Calculated properties

hybrid DFT (HSE06) gives a neutral Ti vacancy in Ti3Ge (Pm-3n) (32-atom cell) a density of states within about 0.4 eV of the Fermi energy of 0.933 states/eV per atom.

MS-B86bl predicts that U<sub>4</sub>B<sub>3</sub>C<sub>5</sub> (Pmm2, No. 25) has a density of states within about 0.4 eV of the Fermi energy of 1.121 states/eV per atom.

hybrid DFT (HSE06) predicts that Zr<sub>2</sub>In (Cmcm, No. 63) has a calculated VBM–CBM gap of 0.00 eV.

PET-OMat-S (machine-learned potential) gives CoNi<sub>3</sub>Cu<sub>2</sub> (Pmn2<sub>1</sub>, No. 31) a G<sub>H</sub> of 69.96 GPa, a VRH-averaged elastic modulus E of 186.1 GPa, an isotropic Poisson ratio (VRH) of 0.330, a polycrystalline P-wave velocity of 5.528 km s⁻¹, a polycrystalline transverse sound velocity of 2.785 km s⁻¹ and a Debye temperature (elastic) of 416.7 K.

DFT (r2SCAN) predicts that Cu<sub>3</sub>Ga (Pmmn, No. 59) has a density of states within about 0.4 eV of the Fermi energy of 0.281 states/eV per atom.

rev-vdW-DF2 predicts that Zr2TiAl3 (P63/mmc) (remark: doubtful: it includes the strain energy of another functional's geometry) has a formation energy of -0.43 eV atom⁻¹.

HISS gives WCo<sub>2</sub> (Fd-3m, No. 227) a net spin moment of 1.46 μ_B/atom.

DFT (r2SCAN) predicts that the (100) surface of Be2SnSiP4 (I-4) (13.1 Å film) has a surface energy σ of 1.23 J m-2.

DFT (r2SCAN) gives a neutral zirconium vacancy in a sheet of ordered Zr<sub>0.75</sub>Ti<sub>0.25</sub>S<sub>2</sub> (supercell of 36 atoms) an E<sub>vac</sub> − E<sub>CBM</sub> of 5.45 eV.

DFT (r2SCAN) gives Na substituting for K in KCuC2 (P42/mmc) (1 in 8) a lattice parameter along the a axis of 4.882 angstrom, a cell parameter along the c axis of 7.338 angstrom, an average of the 8 shortest interatomic distances from the doping site of 2.919 angstrom and a relative change in mean atomic volume of -2.981 %.

hybrid DFT (HSE06) gives a neutral Li vacancy (site 5 of 5) in Li8TeSe3O16 (P2) (28-atom cell) a net spin magnetisation per cell of 1 Bohr magnetons.

r²SCAN+SOC predicts that Sr substituting for Ca in Ca2CoC (I-42d) (1 in 12) has a density of states within about 0.4 eV of the Fermi energy of 0.590 states/eV per atom.

DFT (r2SCAN) gives a neutral B vacancy (site 3 of 3) in Ta2NbMoB4 (Amm2) (24-atom cell) a density of states within about 0.4 eV of the Fermi energy of 0.258 states/eV per atom.

DFT (PBEsol) gives the (11-20) surface of SrCa2Mg2Ga2 (R-3m) (7.3 Å film) a density of states within about 0.2 eV of the Fermi energy of 0.898 states/eV per atom.

Measurements on undoped NaVO3 (C2/c) find a band gap of 3.1 eV (powder, 295 K, diffuse reflectance). HISS gives a nitrogen-for-oxygen substitution (2-fold site) in α-sodium vanadium trioxide (C2/c, No. 15) (1 out of 24) a calculated largest E<sub>g</sub> near the Fermi energy of 3.177 eV, a calculated HOMO-LUMO gap of 3.177 eV, a net spin magnetisation per cell of 1 Bohr magnetons and a largest on-site spin moment of 0.677 Bohr magnetons.

r²SCAN+D3(BJ) gives BaLaNO (Pca2<sub>1</sub>, No. 29) (remark: doubtful: it relaxed to a cell whose proportions differ from the given one's by over 8%) a direction-averaged hole mass m<sub>h</sub> (harmonic mean) of 1.687 mₑ.

DFT (PBEsol) predicts that Zr4Sn2CN (P-3m1) has a volume of 17.2 Å³ per atom.

PET-OMat-S (machine-learned potential) predicts that VIrGa (P-62m, No. 189) has a lowest Γ-point phonon frequency excluding acoustic modes (imaginary reported as negative) of 79.93 cm⁻¹.

optB86b-vdW predicts that ScCu<sub>2</sub>Ga<sub>3</sub> (P6/mmm, No. 191) has a density of states within about 0.4 eV of the Fermi energy of 0.312 states/eV per atom.

hybrid DFT (HSE06) gives the (10-10) surface of Ca2MgRh3 (P63/mmc) (9.5 Å film) (remark: doubtful: it includes the strain energy of another functional's geometry) a surface energy σ of 1.18 J m-2.

DFT (r2SCAN) gives SrScAs (P4/nmm, No. 129) a volume of 29.8 Å³ per atom.

DFT (r2SCAN) gives the (1 1 0) surface plane of V<sub>2</sub>NiCu (P4/mmm, No. 123) (5.3-Å-thick slab) a density of states within about 0.2 eV of the Fermi energy of 1.171 states/eV per atom.

DFT (r2SCAN) gives a neutral copper vacancy (site 2 of 3) in AgCu<sub>2</sub> (C2/m, No. 12) (supercell of 36 atoms) an average nearest-neighbor outward relaxation at the defect site of -0.148 angstrom and a largest atomic shift in the host crystal of 0.212 angstrom.

HSE03 gives the (1 0 0) surface plane of Co<sub>2</sub>Pt (Pnma, No. 62) (5.1-Å-thick slab) (remark: doubtful: the cells may be in different spin or electronic states, so their differences needn't come from the stated change) a density of states within about 0.2 eV of the Fermi energy of 0.357 states/eV per atom, a spin polarization near the Fermi level of -6.70 % and a largest on-site spin moment of 2.296 Bohr magnetons.

DFT (PBEsol) gives Ti<sub>3</sub>Nb<sub>3</sub>Rh<sub>4</sub>Cu<sub>4</sub>Al<sub>2</sub> (Fmm2, No. 42) a formation energy of -0.31 eV atom⁻¹.

DFT (r2SCAN) predicts that NbMoSi (Pnma, No. 62) has a lattice parameter along the a axis of 6.802 angstrom, a lattice parameter b of 3.386 angstrom, a cell parameter along the c axis of 8.065 angstrom, a density of 7.758 g/cm³, an average nearest-neighbor distance of 2.524 angstrom and a shortest interatomic distance of 2.473 angstrom.

DFT (r2SCAN) predicts that the (100) surface of IrB (Cmcm) (4.0 Å film) has a density of states within about 0.2 eV of the Fermi energy of 0.535 states/eV per atom.

hybrid DFT (HSE06) predicts that a fluorine-for-oxygen substitution (site 1 of 2) in NaCoNi<sub>2</sub>O<sub>6</sub> (C2/m, No. 12) (1 out of 30) has a substitution energy E<sub>sub</sub> of -1.25 eV.

DFT (r2SCAN) gives the (0001) surface of VCo3Ni3 (P63/m) (10.0 Å film) (remark: doubtful) a density of states within about 0.2 eV of the Fermi energy of 0.771 states/eV per atom, a spin polarization near the Fermi level of -51.81 % and a largest on-site spin moment of 1.984 Bohr magnetons.

SCAN+rVV10 gives a mercury-for-boron substitution in zinc-blende boron nitride (1 out of 27) a substitution energy E<sub>sub</sub> of 15.24 eV.

optB88-vdW gives the (1 1 0) surface plane of WIrCo<sub>2</sub> (Cmcm, No. 63) (9.1-Å-thick slab) a vacuum work function of 4.75 eV.

DFT (PBEsol) predicts that a neutral indium vacancy (site 2 of 5) in ordered In<sub>0.625</sub>Al<sub>0.375</sub>P<sub>0.875</sub>As<sub>0.125</sub> (R3m, No. 160) (supercell of 64 atoms) (remark: doubtful) has a net spin magnetisation per cell of 1.074 Bohr magnetons.